Crystal	Space group	System	observed	Method	Remark	Highest-frequency Γ mode without LO–TO splitting [cm-1]
InGa3N4	R3m	+0.75% shear strain between [1-100] and [11-20]	-	HSE06	without LO-TO splitting	739
Sn3P4	P-43m, no. 215	-	-	MACE-MPA-0 (machine-learned potential)	without LO-TO splitting	303
silica (SiO2)	I41/amd, no. 141	on the lattice of GeO2	unstrained SiO2 (rutile (stishovite), P42/mnm): highest zone-centre phonon 967 cm⁻¹ (Raman scattering)	rigid-ion Morse (force field)	without LO-TO splitting	870
Ta3Ru4Cu	Pmmm, no. 47	+4.5% uniaxial strain along [001]	-	HSE06	without LO-TO splitting	235
MgV4GaC2	P-6m2, no. 187	-	-	PBEsol	without LO-TO splitting	726
SrO3	Aea2, no. 41	at 10 GPa	-	r²SCAN	without LO-TO splitting	947
ScNb2Mn3	P4/mmm, no. 123	at 2 GPa	-	PBEsol	without LO-TO splitting	277
SnSTe	R-3m, no. 166	on the lattice of TiSTe	-	rVV10	without LO-TO splitting	325
vanadium monoselenide (VSe)	P63/mmc, no. 194	-2.4% biaxial strain in the (0001) plane	-	HSE06	not the ground state; without LO-TO splitting	265
ordered Rb0.5K2.5P	P3m1, no. 156	+1.5% biaxial strain in the (0001) plane	-	PBEsol	without LO-TO splitting	172
Sc3HfSb2C2	P3m1	-	-	PBEsol	without LO-TO splitting	528
tungsten monohydride (WH)	P63/mmc, no. 194	-3% biaxial strain in the (0001) plane	-	MACE-MPA-0 (machine-learned potential)	without LO-TO splitting	1167
NaIn3P2Te2	P-4m2, no. 115	-3% biaxial strain in the (001) plane	-	CHGNet 0.3.0+D3(BJ) (machine-learned potential)	without LO-TO splitting	270
Rb2SiH6	Fm-3m, no. 225	-	highest zone-centre phonon 1742 cm⁻¹ (powder, Raman)	AM05	without LO-TO splitting	1740
Zn5NiO6	C2/m, no. 12	-	-	r²SCAN	without LO-TO splitting	529
ZrNi2Al	P63/mmc	-	-	MACE-MPA-0 (machine-learned potential)	without LO-TO splitting	331
YLa	P-3m1	-	-	PET-OMAD-S (machine-learned potential)	without LO-TO splitting	124
VFeCoSn	F-43m	-	-	LDA	without LO-TO splitting	243
Li2GaScO4	I-4, no. 82	on the lattice of Li2GaAlO4	-	PBEsol	without LO-TO splitting	693
BaLaS2F	P4/nmm, no. 129	+1% biaxial strain in the (100) plane, other dimensions held	-	PET-OMat-S (machine-learned potential)	without LO-TO splitting	348
Cr6O	P-31m, no. 162	-	-	PET-OMAD-S (machine-learned potential)	without LO-TO splitting	618
Mn2PtGe	P4/mmm, no. 123	-	-	r²SCAN	without LO-TO splitting	247
Zn5S2SeTe2	R3m, no. 160	+0.5% uniaxial strain along [1-100]	-	PBEsol	without LO-TO splitting	323
Sc2HfCu	P4/mmm	-	-	MACE-MPA-0 (machine-learned potential)	without LO-TO splitting	171
RbKPdBr4	Pmmm, no. 47	-	-	LDA	without LO-TO splitting	270
Ga4AlN5	I-4m2	-	-	PBEsol	without LO-TO splitting	760
ZrSiP2	Pm, no. 6	-	-	HSE06	without LO-TO splitting	517
Ca2HfTiSb4	P2/m, no. 10	-	-	r²SCAN	without LO-TO splitting	212
YCu4Si2	I4/mmm, no. 139	-	-	PET-OMat-S (machine-learned potential)	without LO-TO splitting	390
KAuSe2	P4/mbm	-2% biaxial strain in the (100) plane	unstrained KAuSe2 (P4/mbm): highest zone-centre phonon 231 cm⁻¹ (far-infrared absorption)	r²SCAN	without LO-TO splitting	231
ordered Cd0.75Zn0.25Se	R3m, no. 160	-	-	PBEsol	without LO-TO splitting	221
In4AlP4Sb	R3m	-	-	PET-MAD-S 1.6 (machine-learned potential)	without LO-TO splitting	437